DFT results

Cd2Zn3S2Te3 [R3m] was studied in HSE06, where its cell volume per atom equals 27.6 Å3/atom.

Within PET-OMat-S (machine-learned potential), MgHg3Te4 [P-43m] is found to have a cell volume per atom of 36.3 Å3/atom.

In experiments on YNbO4 (C2/c), the volume is 12.22 Å³/atom (diffraction). Within MACE-MPA-0 (machine-learned potential), T-YNbO4 is found to have a cell volume per atom of 13.0 Å3/atom.

Hf2ScN [P6_3/mmc] (uniaxially strained by -2.4% along [11-20]) was studied in HSE06, where its cell volume per atom equals 17.5 Å3/atom.

Within HISS, YNi2In4 [I4/mmm] is found to have a cell volume per atom of 19.3 Å3/atom.

HfVI6 [C2/m] (+1.5% isotropic strain within the (0001) plane) was studied in CHGNet 0.3.0+D3(BJ) (machine-learned potential), where its cell volume per atom equals 34.5 Å3/atom.

Within GGA-PBEsol, Cu2SnTe3 [Imm2] (at a pressure of 6 GPa) is found to have a cell volume per atom of 25.6 Å3/atom.

Within PET-OMat-S (machine-learned potential), KAuC2 [P4_2/mmc] (+1.2% isotropic strain within the (001) plane) is found to have a cell volume per atom of 26.8 Å3/atom.

Within LDA, AgPdP [F-43m] is found to have a cell volume per atom of 15.9 Å3/atom.

Within PET-OMAD-S (machine-learned potential), CaHg2Sb2 [P-3m1] is found to have a cell volume per atom of 28.1 Å3/atom.

MoZn2Al [P4/mmm] was studied in HISS, where its cell volume per atom equals 14.2 Å3/atom.

Zr2N2O [I4/mmm] was studied in WC, where its cell volume per atom equals 17.6 Å3/atom.

V4GaGe [P4/mmm] was studied in GGA-PBEsol, where its cell volume per atom equals 13.3 Å3/atom.

Within r²SCAN, CoGe [Pnma] is found to have a cell volume per atom of 12.8 Å3/atom.

YPtAuAg [I-4m2] was studied in r²SCAN, where its cell volume per atom equals 18.8 Å3/atom.

Mg3Zn5S7Se [P3m1] was studied in optB88-vdW, where its cell volume per atom equals 21.5 Å3/atom.

Within rMS-RPBEl, ScInZr2C4 [Cmmm] is found to have a cell volume per atom of 13.3 Å3/atom.

Within r2SCAN+D3(BJ)-ATM, Rh2GaB2 [I4/mmm] is found to have a cell volume per atom of 11.0 Å3/atom.

Within SCAN+rVV10, FeNi3Al4 [P4/mmm] (+2.4% isotropic strain within the (100) plane) is found to have a cell volume per atom of 11.8 Å3/atom.

RbLiMg3O4 [Cm] was studied in SevenNet-0+D3(BJ) (machine-learned potential), where its cell volume per atom equals 12.7 Å3/atom.

Within HSE06, LaPtGe2As [I4mm] is found to have a cell volume per atom of 20.4 Å3/atom.

Within GGA-PBEsol, YSn2N3 [I4/mmm] is found to have a cell volume per atom of 14.2 Å3/atom.

VNO2F6 [Cmmm] (at a pressure of 3 GPa) was studied in vdW-DF2, where its cell volume per atom equals 11.3 Å3/atom.

Within HISS, Ti5Cu3 [P4/mmm] is found to have a cell volume per atom of 15.0 Å3/atom.

Within r²SCAN, KAgO2 [Cmcm] is found to have a cell volume per atom of 18.7 Å3/atom.

Cu2In2S3Te [C2] was studied in GGA-PBEsol, where its cell volume per atom equals 22.7 Å3/atom.

In the lab, KSrCO3F (P-6m2) shows a volume of 16.07 Å³/atom (293 K, diffraction). KSrCO3F [P-6m2] was studied in GGA-PBEsol, where its cell volume per atom equals 15.8 Å3/atom.

In2Ga2N3As [Pmm2] (+3.6% biaxial strain in the (010) plane) was studied in PET-OMAD-S (machine-learned potential), where its cell volume per atom equals 16.4 Å3/atom.

Within PET-MAD-S 1.6 (machine-learned potential), Sr2AuZn [Amm2] is found to have a cell volume per atom of 30.1 Å3/atom.

WPtCu [P4/nmm] (-2% isotropic strain within the (110) plane) was studied in HISS+SOC, where its cell volume per atom equals 13.9 Å3/atom.

CaAlAsO [P63mc] was studied in MS-PBEl, where its cell volume per atom equals 19.2 Å3/atom.

Cs2VI3F [Immm] was studied in HISS, where its cell volume per atom equals 37.2 Å3/atom.